When the (211) surface plane of gamma-BeCu is calculated with PBE, the E$_{surf}$ is 1.97 J/m².
We ran G0W0@r2SCAN on YInCl4 [P2/c] and found that its theoretical E$_{g}$,dir − E$_{g}$ (G0W0, no excitonic effects) is 0.14 eV.
When KB$_{4}$F$_{13}$ [No. 146] is calculated with r²SCAN, the density ρ is 2.20 g cm⁻³, the energy relative to the most stable decomposition products is 23 meV per atom and the cohesive energy is 5.12 eV/atom.
We ran r2SCAN+U on Mn$_{5}$H$_{2}$F$_{8}$ [No. 136] (remark: the magnetic order is undecided) and found that its magnetic moment is 0.00 μB/atom.
We ran r²SCAN on RuBe3 [P63/mmc] and found that its bulk modulus B is 175 GPa.
We ran r2SCAN+U on CoRb$_{2}$F$_{6}$ [No. 225] and found that its magnetic moment is 0.11 μB/atom.
We ran r²SCAN on BaCrO3 [P63/mmc] and found that its maximum atomic magnetic moment μ$_{max}$ is 1.67 μ_B, its spontaneous magnetization is 0.34 T, its absolute value of the spin polarization at E$_{F}$ is 100 % and its energy of the lowest non-ferromagnetic order relative to the ferromagnetic state is 4 meV per magnetic atom.
We ran r2SCAN linear response, mean field on Ni3Se2S [P63/mmc] and found that its T_N^MFA (linear response) is 743 K.
When half-Heusler TiNiSn [F-43m] is calculated with PBE, the E$_{form}$ is -0.54 eV/atom.
We ran r²SCAN on phenacite-type WLi$_{2}$O$_{4}$ and found that its electronic dielectric permittivity ε$_{el}$ (r2SCAN meta-GGA) is 2.66.
When Pt$_{3}$Hf$_{2}$ [No. 139] is calculated with r²SCAN, the density ρ is 17.76 g cm⁻³, the energy relative to the most stable decomposition products is 10 meV per atom, the cohesive energy is 7.14 eV/atom and the density of states at the Fermi level is 0.40 per eV per atom.
We ran r²SCAN on La$_{2}$O$_{2}$CN$_{2}$ [No. 164] and found that its E$_{form}$ is -2.33 eV/atom.
When TeBr$_{2}$ [No. 14] is calculated with r2SCAN+rVV10, the volume per atom is 32.5 Å³ per atom.
We ran r²SCAN on Tl$_{2}$Li [No. 139] and found that its density ρ is 9.55 g cm⁻³, its energy relative to the most stable decomposition products is 28 meV per atom, its cohesive energy is 2.05 eV/atom and its density of states at the Fermi level is 0.32 per eV per atom.
When VCoH [Pmma] is calculated with r²SCAN, the E$_{form}$ is -0.14 eV/atom.
We ran r2SCAN+U on Zr$_{8}$Mo$_{4}$O$_{49}$P$_{8}$ [No. 1] and found that its E$_{form}$ is -2.83 eV/atom.
We ran r²SCAN on LaRhGe [Pnma] and found that its E$_{form}$ is -0.95 eV/atom.
When Cu6ZrWS8 [F-43m] is calculated with HSE06, the theoretical electronic band gap is 2.18 eV.
When MnAsO$_{4}$ [No. 63] is calculated with r²SCAN (remark: the magnetic order is undecided), the magnetic moment is 0.00 μB/atom.
We ran r2SCAN+U on Fe$_{6}$Li$_{3}$O$_{10}$ [No. 1] and found that its volume per atom is 9.8 Å³ per atom.
We ran PBE on CrMnNaF$_{6}$ [No. 146] and found that its volume per atom is 13.8 Å³ per atom. As measured, CrMnNaF6 (P321) has a volume of 12.98 Å³/atom (diffraction).
When HoOCl [Pmmn] is calculated with r2SCAN+rVV10 (remark: 4f moments left out), the magnetic moment is 0.00 μB/atom.
When Ba3Bi2TeO9 [P-3m1] is calculated with HSE06, the magnetic moment is 0.00 μB/atom.
When K2Pt4Zn3 [Ibam] is calculated with r²SCAN, the magnetic moment is 0.00 μB/atom.